LDA run on tetragonal HgI in I4/mmm, no. 139, at p = 1 GPa finished: m_e* = 0.18 m0
MACE-MPA-0 (machine-learned potential) run on rhombohedral ScGaMgO4 in R3m, no. 160 finished: C44 = 68.95 GPa, Hill-averaged Poisson ratio = 0.318, polycrystalline longitudinal elastic wave velocity v_l = 7.570 km s⁻¹, speed of sound (shear waves, polycrystal) = 3.911 km s⁻¹, Debye temperature (elastic) = 575.8 K
N12-SX run on tetragonal ZnCu2GeSe4 in I-4, no. 82 finished: optical absorption threshold at 10 per micron = 1.975 eV, reflectance R at λ = 589 nm = 36.14 %, index of refraction n for 589 nm light = 3.851, Im(ñ) at 589 nm = 0.766, index of refraction n for 193 nm light = 2.571, Im(ñ) at 193 nm = 1.350
r²SCAN run on monoclinic CdPbHg6Se8 in Pm, no. 6 finished: ΔH_f = -0.31 eV per atom
GGA-PBEsol run on Au6Ag5 in Immm, on the lattice of Au6Cu5 finished: electronic density of states near the Fermi level (within about 0.4 eV) = 0.257 states/eV per atom
LDA run on hexagonal ZrPtAl in P-62m, no. 189, [1-100] axis strained uniaxially by -3% (remark: doubtful: the average over energy may be far from the value at the Fermi level itself, and can even change the other way) finished: electronic density of states near the Fermi level (within about 0.2 eV) = 0.695 states/eV per atom
optB86b-vdW run on trigonal Ge2HgS2Te in P-3m1, no. 164 finished: calculated VBM–CBM gap = 0.00 eV
LDA run on L12 VCo3, +0.8% biaxial strain parallel to (001) finished: electronic density of states near the Fermi level (within about 0.2 eV) = 0.860 states/eV per atom, average electron speed at the Fermi level = 2.827 10⁵ m/s, strain energy = 1.842 meV per atom, ⟨σ_∥⟩ (tension positive) = 3.723 GPa
GGA-PBEsol run on rhombohedral ScCuO3 in R-3c, no. 167 (remark: without LO-TO splitting) finished: highest optical phonon frequency at Γ = 632 cm-1
HSE run on Sn2S in P63/mmc finished: calculated VBM–CBM gap = 0.00 eV
r²SCAN run on InGa3Al4N8 in P3m1, +2.25% uniaxial strain along [0001] finished: average volume per atom = 11.6 Å3/atom
r²SCAN+rVV10 run on trigonal Nb2ZrS4Te2 in P-3m1, no. 164 finished: density ρ = 5.290 g/cm³, nearest-neighbor distance averaged over all atoms = 2.579 Å, lattice constant a = 3.574 Å, c-axis lattice parameter = 18.74 Å, mean bond length between the Nb site and its 3 nearest neighbours = 2.480 Å
r²SCAN run on monoclinic ScZr2NbC4 in P2/m, no. 10 finished: average volume per atom = 12.4 Å3/atom
HSE run on tetragonal Co3Ni2 in P4/mmm, no. 123, +1.5% biaxial strain parallel to (110) finished: electronic density of states near the Fermi level (within about 0.2 eV) = 0.412 states/eV per atom, degree of spin polarisation around E_F = -50.68 %, largest single-site spin moment (m_max) = 2.132 Bohr magnetons
GGA-PBEsol run on Ba2Co3Sb2O2 in I4/mmm finished: ΔH_f = -1.05 eV per atom
HSE03 run on orthorhombic Pd3Al in Cmmm, no. 65 finished: electronic density of states near the Fermi level (within about 0.2 eV) = 0.335 states/eV per atom
r²SCAN run on Mg2CdZnO4 in P3m1, +1.2% biaxial strain in the (0001) plane finished: directionally averaged hole effective mass (harmonic mean) = 1.120 m0, strain energy = 1.846 meV per atom, ⟨σ_∥⟩ (tension positive) = 1.855 GPa
HSE run on In3P2As in Immm finished: calculated VBM–CBM gap = 0.00 eV
r²SCAN run on rhombohedral LiIrGe2O6 in R3, no. 146 finished: Hill shear modulus = 87.59 GPa, Hill Young's modulus E_H = 226.8 GPa, C11 = 339.6 GPa, C12 = 130.4 GPa, C13 = 113.9 GPa
SevenNet-l3i5 (machine-learned potential) run on rhombohedral HfTiCSi in R3m, no. 160 finished: average volume per atom = 14.3 Å3/atom
mBEEF run on tetragonal ScRh2CuB in P4/mmm, no. 123 (remark: doubtful: it includes the strain energy of another functional's geometry) finished: ΔH_f = -0.62 eV per atom
PET-OMAD-S+D3(BJ) (machine-learned potential) run on Ga3AlTeSe3 in P3m1, at 1 GPa finished: average volume per atom = 23.7 Å3/atom
r²SCAN run on wurtzite-kesterite Ag2ZnSiS4 finished: calculated VBM–CBM gap = 2.25 eV [experiment: optical gap 3.28 eV (at an unstated temperature, by diffuse reflectance spectroscopy)]
HSE run on monoclinic TiMo3W2PtIr in Pm, no. 6 finished: electronic density of states near the Fermi level (within about 0.2 eV) = 0.698 states/eV per atom
HSE06+D3 run on CH7N7O4 in Pc, at 1.5 GPa finished: average volume per atom = 8.5 Å3/atom [experiment: CH7N7O4 (Pc) at ambient pressure: volume 9.59 Å³/atom (293 K, diffraction)]
r²SCAN run on orthorhombic V2Cu3Pd3 in Fmmm, no. 69 finished: density ρ = 9.259 g/cm³, nearest-neighbor distance averaged over all atoms = 2.656 Å, lattice constant a = 7.272 Å, b-axis length = 7.745 Å, c-axis lattice parameter = 7.792 Å, mean bond length between the Cu site and its 12 nearest neighbours = 2.689 Å
r²SCAN run on orthorhombic TaNi2Pd in Pmmn, no. 59 finished: average volume per atom = 13.2 Å3/atom
GGA-PBEsol run on Cs2PdH6 in Fm-3m finished: m_e* = 1.03 m0
LDA run on LiNbO3-type TiNiO3 (remark: not the ground state; doubtful: the run may have ended in a false, metastable or unconverged electronic or spin state) finished: magnetic moment = 0.00 μ_B/atom [experiment: TiNiO3 (R-3): saturation moment per atom 0.446 μB (in a saturating field, 1.5 K, pulsed-field magnetisation)]
HSE run on ilmenite-type ZnTiO3 in R-3, no. 148 finished: calculated VBM–CBM gap = 4.75 eV [experiment: band gap 3.1 eV]
HSE06+D3(BJ) run on triclinic C48H20Cl4 in P-1, no. 2 finished: calculated lowest direct band-gap energy E_dir = 2.770 eV
mBJ run on tetragonal Be2Cd3SSe4 in I-4m2, no. 119, +3% biaxial strain parallel to (001) finished: calculated lowest direct band-gap energy E_dir = 2.258 eV